Calculated properties

DFT (r2SCAN) run on trigonal Pt3Ga5Ge [P3m1, No. 156] finished: mean atomic volume = 17.5 Å^3/atom
r2SCAN, against HSE06's band edges run on rhombohedral SrIn2P2 [R-3m, No. 166], H interstitial defect (H(i)) finished: donor CTL below the CB minimum = 0.52 eV, acceptor level above the VBM = 0.33 eV, deepest defect energy level (above the VBM or below the CBM, whichever is closer) = 0.33 eV, ΔE_form(H_i, q = +1) at the VBM = 1.37 eV
DFT (r2SCAN) run on cubic TiFeIrAl [F-43m, No. 216] finished: shear modulus μ = 145 GPa, E-modulus = 359 GPa
DFT (r2SCAN) run on KCuSe2 [P4/mbm], (111) surface finished: surface energy σ = 0.34 J m-2
r2SCAN+rVV10 run on orthorhombic ScGaS3 [Pnma, No. 62] finished: mean atomic volume = 22.6 Å^3/atom
DFT (r2SCAN) run on orthorhombic LuGe2O5F [Pnma, No. 62] finished: net spin moment = 0.00 Bohr magnetons per atom
DFT (r2SCAN) run on tetragonal Sr4AgTe5 [I4/m, No. 87] finished: volumetric mass density = 5.11 g/cc, ΔE vs. competing phases = 132 meV per atom, E_coh = 3.66 eV per atom, density of states at the Fermi energy = 0.73 per eV per atom
DFT (r2SCAN) run on hexagonal Y5Ru3 [P6_3/mcm, No. 193] finished: shear modulus μ = 37 GPa, E-modulus = 96 GPa
DFT (r2SCAN) run on trigonal MgCr2N3 [P-3m1, No. 164] finished: shear modulus μ = 163 GPa, E-modulus = 397 GPa
r2SCAN+rVV10 run on tetragonal RbGe4Nb16Te16 [P4/m, No. 83] finished: E_form = -0.62 eV per atom
vdW-DF-cx run on PaTe3 [P21/m] finished: E_form = -0.73 eV per atom
DFT (r2SCAN) run on tetragonal FeCo8 [I4/mmm, No. 139] finished: E_form = -0.01 eV per atom
r2SCAN+rVV10 run on orthorhombic Na2SeO4 [Fddd, No. 70] finished: mean atomic volume = 13.3 Å^3/atom
DFT (r2SCAN) run on trigonal PbAs2O6 [P-31m, No. 162] finished: E_form = -1.39 eV per atom
r2SCAN+rVV10 run on CsNi4Sc16Ge4Te16 [P-6m2] finished: mean atomic volume = 27.7 Å^3/atom
r2SCAN+rVV10 run on orthorhombic GaSiAs [Cmc2_1, No. 36], (100) face finished: ionization potential = 5.05 eV
DFT (r2SCAN) run on rhombohedral Ti2TcFe [R-3m, No. 166] (remark: the magnetic order is undecided) finished: net spin moment = 0.00 Bohr magnetons per atom
the study of doping limits (r2SCAN, against HSE06's band edges) run on KGaAs4 [Pnma] finished: p-type Fermi level limit above Ev = 0.00 eV, n-type doping limit below the conduction band minimum = -0.22 eV
DFT (r2SCAN) run on rhombohedral Zr3WOs3 [R-3, No. 148] finished: net spin moment = 0.00 Bohr magnetons per atom
r2SCAN+D4 run on rhombohedral Zr6As5N2H2 [R-3m, No. 166], (0001) face finished: surface energy σ = 0.19 J m-2
DFT (r2SCAN) run on trigonal Zr3Ta6C7 [P-31m, No. 162] finished: theoretical band gap = 0.00 eV
DFT (r2SCAN) run on orthorhombic HfZr2C3 [Immm, No. 71] finished: volumetric mass density = 8.53 g/cc, ΔE vs. competing phases = 4 meV per atom, E_coh = 7.79 eV per atom, density of states at the Fermi energy = 0.13 per eV per atom
DFT (r2SCAN) run on cubic PrHfO3F [Fd-3m, No. 227] finished: volumetric mass density = 8.36 g/cc, ΔE vs. competing phases = 192 meV per atom
HSEsol run on Cs15NaPd8I16Cl32 [Cm] finished: volumetric mass density = 4.27 g/cc, ΔE vs. competing phases = 11 meV per atom
DFT (r2SCAN) run on CaNi2Ga2 [I4/mmm], (103) surface finished: work function φ = 3.87 eV
DFT (r2SCAN) run on cubic Nb3Sb4Te3 [Im-3m, No. 229] finished: E_form = -0.32 eV per atom
DFT (PBEsol) run on tetragonal ScTiTaOs4Al [P4/mmm, No. 123], (112) face finished: surface energy σ = 2.89 J m-2
the study of doping limits (r2SCAN, against HSE06's band edges) run on trigonal TlInTeO6 [P321, No. 150] finished: p-type Fermi level limit above Ev = 1.57 eV, n-type doping limit below the conduction band minimum = -1.54 eV
r2SCAN+rVV10 run on Ca8(HTe)(OH)15 [Cm] finished: net spin moment = 0.00 Bohr magnetons per atom
DFT (r2SCAN) run on Ru2MnSn [I4/mmm] finished: maximum magnetic moment on an individual atom = 3.63 μ_B, net magnetization = 0.00 T, absolute spin polarisation at the Fermi level = 0.00 %, magnetic energy difference ΔE = E_other − EFM (lowest-energy other order) = -35 meV per magnetic atom [lab value: Ru2MnSn (Fm-3m): ordered moment 3.4 μB (for Mn, 15 K, neutron powder diffraction)]
DFT (r2SCAN) run on tetragonal MoRe3Al2 [P4mm, No. 99] finished: E_form = -0.28 eV per atom
r2SCANh run on AgPH2S [P-4] finished: E_form = -0.08 eV per atom